Simulation summary

crystal  symmetry  system  theory  formation energy from the elements [eV atom⁻¹]  experiment
MgRu16Zn2Al  C2/m  no spin  DFT (r2SCAN)  -0.02  -
KCo7AlAs24  R3  -  DFT (r2SCAN)  -0.26  -
AlCo3Ir4  #123  -  DFT (r2SCAN)  -0.16  -
N4OPY3  #140  -  DFT (r2SCAN)  -2.04  -
Ca2KO10Ta3  #2  -  DFT (r2SCAN)  -3.18  -
BaFMgSb  #129  -  r2SCAN+rVV10  -2.23  -
CsIr2Si7Sr2  #63  -  DFT (r2SCAN)  -0.51  -
B4Hf3Si  #187  -  DFT (r2SCAN)  -0.92  -
1T-germanium disulphide  #164  -  vdW-DF-cx  -0.29  GeS2 (P21/c): formation enthalpy -125 kJ/mol (at 298 K, by fluorine bomb calorimetry)
Na3Ga3SiSe8  P-1  -  r2SCAN+rVV10  -0.91  -
Mo2SbTa  #129  -  DFT (r2SCAN)  -0.07  -
SrNd2O4  Cmcm  -  DFT-PBEsol  -3.15  -